{"formula": "IrMo2Ti", "sg": "F-43m, no. 216", "case": "with the lattice vectors of TiMo2Al", "xc": "r²SCAN", "electronic DOS in a window of about ±0.2 eV centered on the Fermi energy [states/eV per atom]": 0.772, "mean Fermi velocity ⟨v_F⟩ [10⁵ m/s]": 3.427, "orientationally averaged unscreened plasma frequency [eV]": 4.116, "(ρλ)_avg over directions [10⁻¹⁶ Ω m²]": 11.68}
{"formula": "Zn2SiO4", "sg": "I-42m", "case": "+0.5% uniaxial strain along [001]", "xc": "LDA+U", "computed minimum vertical band gap [eV]": 4.156, "experiment": "unstrained Zn2SiO4 (willemite, R-3): band gap 5.4 eV"}
{"formula": "Ag4CuRh", "sg": "Pmmm, no. 47", "xc": "N12", "magnetization M [μ_B/atom]": 0.07}
{"formula": "AlZn3Mg2", "sg": "R-3m, no. 166", "case": "(0001) biaxial strain, ε = +0.8%", "xc": "r²SCAN", "ε_zz (z normal to the (0001) plane) [%]": -0.625}
{"formula": "Ag3Rb2FrP2", "sg": "R-3m, no. 166", "xc": "GGA-PBEsol", "remark": "doubtful", "hole effective mass (harmonic mean over directions) [m₀]": 0.566}
{"formula": "ScNbGe", "sg": "P4/nmm", "xc": "OFR2", "electronic DOS in a window of about ±0.2 eV centered on the Fermi energy [states/eV per atom]": 0.993}
{"formula": "MoCaN2", "sg": "P6_3/mmc, no. 194", "xc": "PET-MAD-S 1.6 (machine-learned potential)", "min. optical phonon freq. at Γ (imag. as negative) [cm^-1]": 115.4, "directionally averaged lattice thermal conductivity κ_L at room temperature [W/(m K)]": 36.15, "κ_L (⊥ c, 300 K) [W/(m K)]": 44.73, "phonon thermal conductivity along the c-axis at room temperature [W/(m K)]": 18.98, "isotopically pure lattice thermal conductivity κ_pure at room temperature, averaged over x, y and z [W/(m K)]": 43.55}
{"formula": "Sc8Se7S5", "sg": "C2, no. 5", "xc": "BLYP", "computed energy band gap [eV]": 0.79}
{"formula": "AlIn4PAs4", "sg": "Imm2, no. 44", "case": "+2% uniaxial strain parallel to [100]", "xc": "r²SCAN+D4", "average volume per atom [Å³/atom]": 26.7}
{"formula": "NiCo2W", "sg": "I4/mmm, no. 139", "xc": "EAM (force field)", "remark": "doubtful: it relaxed to a cell whose proportions differ from the given one's by over 8%", "average volume per atom [Å³/atom]": 12.1}
{"formula": "Fr2CsBiH2F4", "sg": "I4/mmm", "xc": "r²SCANh", "computed energy band gap [eV]": 3.05}
{"formula": "half-Heusler CoVGe", "xc": "PET-OMat-S (machine-learned potential)", "longitudinal wave velocity of the polycrystalline aggregate [km/s]": 6.036, "transverse elastic wave velocity in the polycrystal [km/s]": 3.212, "Debye temperature from elastic constants [K]": 443.6}
{"formula": "GaScN2", "sg": "P2/m, no. 10", "case": "under biaxial strain of +2.4% in the (100) plane, other dimensions fixed", "xc": "HSE", "computed energy band gap [eV]": 2.38}
{"formula": "AgLaMgSi2", "sg": "I-4m2, no. 119", "xc": "r²SCAN", "remark": "doubtful", "orientationally averaged unscreened plasma frequency [eV]": 3.162, "basal-plane Drude plasma energy ħω_p [eV]": 3.092}
{"formula": "Ba2LaNbO6", "sg": "C2/m", "case": "+2% uniaxial strain along [100]", "xc": "AM05", "average volume per atom [Å³/atom]": 16.1, "experiment": "unstrained Ba2LaNbO6 (C2/m): volume 15.61 Å³/atom (300 K, diffraction)"}
{"formula": "SnGe6Si", "sg": "P3m1, no. 156", "case": "external pressure of 0.5 GPa", "xc": "N12", "average volume per atom [Å³/atom]": 23.6}
{"formula": "CaPt3Al2", "sg": "P6/mmm", "xc": "r²SCAN+D3(BJ)-ATM", "remark": "doubtful", "electronic DOS in a window of about ±0.4 eV centered on the Fermi energy [states/eV per atom]": 0.246}
{"formula": "Hf6TeSe3", "sg": "Amm2", "case": "+1% biaxial strain in the (001) plane", "xc": "HSE06+D3(BJ)", "average volume per atom [Å³/atom]": 20.9}
{"formula": "Al2InP3", "sg": "P6322", "xc": "PBEsol+D3(BJ)", "computed energy band gap [eV]": 0.00}
{"formula": "Ti2W", "sg": "I4/mmm", "case": "+3% biaxial strain in the (001) plane", "xc": "SevenNet-0 (machine-learned potential)", "min. optical phonon freq. at Γ (imag. as negative) [cm^-1]": 97.86}
{"formula": "potassium tetrabromopalladate", "sg": "I4/mmm, no. 139", "xc": "DD-PBE0", "computed energy band gap [eV]": 4.31, "experiment": "K2PdBr4 (P4/mmm): optical gap 1.82 eV (single crystal, 8 K, optical absorption)"}
{"formula": "Ca2Au", "sg": "Cmce", "case": "+1% uniaxial strain along [100]", "xc": "r²SCAN+SOC", "electronic DOS in a window of about ±0.2 eV centered on the Fermi energy [states/eV per atom]": 0.767}
{"formula": "SiGe", "sg": "P-6m2, no. 187", "xc": "GFN1-xTB (tight binding)", "computed minimum vertical band gap [eV]": 1.181}
{"formula": "iridium", "sg": "R-3m, no. 166", "xc": "GGA-PBEsol", "incompressibility [GPa]": 388, "experiment": "Ir (Fm-3m): bulk modulus 363 GPa"}
{"formula": "CuNi", "sg": "I4_1/amd, no. 141", "case": "with the lattice vectors of AuCu", "xc": "GGA-PBEsol", "magnetization M [μ_B/atom]": 0.21}
{"formula": "orthorhombic copper germanium selenide", "sg": "Imm2, no. 44", "case": "(001) biaxial strain, ε = +1%", "xc": "GGA-PBEsol", "electronic DOS in a window of about ±0.2 eV centered on the Fermi energy [states/eV per atom]": 0.161, "strain energy E_s [meV atom⁻¹]": 1.019, "mean in-plane stress σ_∥ (positive = tensile) [GPa]": 0.750}
{"formula": "Ga2InAs2Sb", "sg": "Cm, no. 8", "xc": "r²SCAN", "lattice parameter a [Å]": 13.94, "lattice parameter b [Å]": 4.217, "lattice constant c [Å]": 5.984, "density [g/cc]": 5.483, "average nearest-neighbor distance ⟨d_NN⟩ [Å]": 2.517, "As–neighbour distance averaged over the 4 closest atoms [Å]": 2.540}
{"formula": "silicon-III", "case": "-1.5% uniaxial strain parallel to [001]", "xc": "GGA-PBEsol", "remark": "doubtful: differences from other cells or methods may come from unequal k-meshes, smearings or other settings", "min. optical phonon freq. at Γ (imag. as negative) [cm^-1]": 146.2}
{"formula": "InAuSTe", "sg": "I2_12_12_1, no. 24", "xc": "GGA-PBEsol", "average volume per atom [Å³/atom]": 27.8}
{"formula": "nitrogen", "sg": "P6_3/mmc, no. 194", "case": "+4.5% uniaxial strain parallel to [11-20]", "xc": "DFT-LDA", "strain energy E_s [meV atom⁻¹]": 0.099, "uniaxial stress (+ tensile, − compressive) [GPa]": 0.064}
{"formula": "CuAuY2", "sg": "P4/mmm, no. 123", "xc": "HSE", "Debye temperature from elastic constants [K]": 248.5}
{"formula": "Cu2SrO2", "sg": "I4_1/amd, no. 141", "case": "+0.8% uniaxial strain parallel to [110]", "xc": "r²SCAN+D4", "static dielectric constant κ": 13.5}